Calculated properties

wurtzite-stannite Cu2MgSiSe4 by DFT (LDA) -> average volume per atom 21.3 Å^3/atom; vs experimental value: volume = 21.98 Å³/atom (293 K, diffraction)
Ag3CuNa2Cl6 (C2), (100) plane strained biaxially by -1.2% by DFT-PBEsol -> average volume per atom 24.8 Å^3/atom
Sn2CuAg (P4/mmm) by HSEsol -> average volume per atom 19.5 Å^3/atom
VNbY2O8 (I-4) by DFT-HSE06 -> average volume per atom 12.1 Å^3/atom
Gd2B (R-3m) by DFT-r2SCAN -> average volume per atom 25.4 Å^3/atom
Cd2HgZnS4 (R3m), +1% uniaxial strain along [1-100] by DFT-r2SCAN -> average volume per atom 24.1 Å^3/atom
GaAl6BN8 (F-43m), at 3 GPa by PET-MAD-S 1.6 (machine-learned potential) -> average volume per atom 9.8 Å^3/atom
Ti3NbGe2 (I4mm) by vdW-DF3-opt2 -> average volume per atom 16.0 Å^3/atom
GaNiRuMn (I-4m2) by DFT-PBEsol -> average volume per atom 12.5 Å^3/atom
GaAs (P42/mnm), +1.2% biaxial strain in the (001) plane by DFT-r2SCAN -> average volume per atom 24.4 Å^3/atom; vs experimental value: unstrained GaAs (F-43m): volume = 22.59 Å³/atom (diffraction)
BaO3 (Aea2), at 7.5 GPa by optB88-vdW -> average volume per atom 15.1 Å^3/atom
beta-Si3N4, +2% uniaxial deformation along [0001] by DFT-PBEsol -> average volume per atom 10.6 Å^3/atom; vs experimental value: unstrained Si3N4 (P63/m): volume = 10.39 Å³/atom (150 K, diffraction)
Ca2SrP2 (P-3m1) by DFT-PBEsol -> average volume per atom 27.7 Å^3/atom
B4P3N (Imm2) by GFN1-xTB (tight binding) -> average volume per atom 14.1 Å^3/atom
Mn2Sr2OTe2F2 (I4/mmm) by r2SCAN+rVV10 -> average volume per atom 19.8 Å^3/atom
Mg2SiGeO6 (C2/m) by rigid-ion Morse (force field) -> average volume per atom 9.1 Å^3/atom
TiMoSi3C5 (P3m1) by DFT-r2SCAN -> average volume per atom 11.4 Å^3/atom
KRhSe2 (R3m) by DFT-r2SCAN -> average volume per atom 23.0 Å^3/atom
IrCoLaGe2 (I-4m2) by DFT-r2SCAN -> average volume per atom 18.0 Å^3/atom
GaBrI2 (P-1) by rVV10 -> average volume per atom 37.8 Å^3/atom
PbSnSSe (R3m), at 2 GPa by r2SCAN+SOC -> average volume per atom 25.9 Å^3/atom
TlLiS (P3m1) by DFT-PBEsol -> average volume per atom 22.9 Å^3/atom
HfS (P63/mmc) by vdW-DF-cx -> average volume per atom 16.7 Å^3/atom
AlAuTi (Cmcm) by DFT-r2SCAN -> average volume per atom 16.2 Å^3/atom
InLaS2 (R-3m) by DFT-PBEsol -> average volume per atom 27.6 Å^3/atom
SnCN2 (P63/mmc) by MACE-MPA-0 (machine-learned potential) -> average volume per atom 16.7 Å^3/atom
PbMgF6 (R-3) by DFT-r2SCAN -> average volume per atom 13.7 Å^3/atom; vs experimental value: volume = 13.88 Å³/atom (diffraction)
2H-SiC by PET-OMAD-S (machine-learned potential) -> average volume per atom 10.4 Å^3/atom; vs experimental value: volume = 10.34 Å³/atom (diffraction)
Al5P4As (I-4m2) by GFN1-xTB (tight binding) -> average volume per atom 21.5 Å^3/atom
Zn3HgSeTe3 (Pmm2) by DFT (LDA) -> average volume per atom 27.3 Å^3/atom
Rb2N3I (P4/mbm) by SevenNet-l3i5 (machine-learned potential) -> average volume per atom 28.1 Å^3/atom
Ti4CN2 (I-4m2) by PET-MAD-S 1.6 (machine-learned potential) -> average volume per atom 11.0 Å^3/atom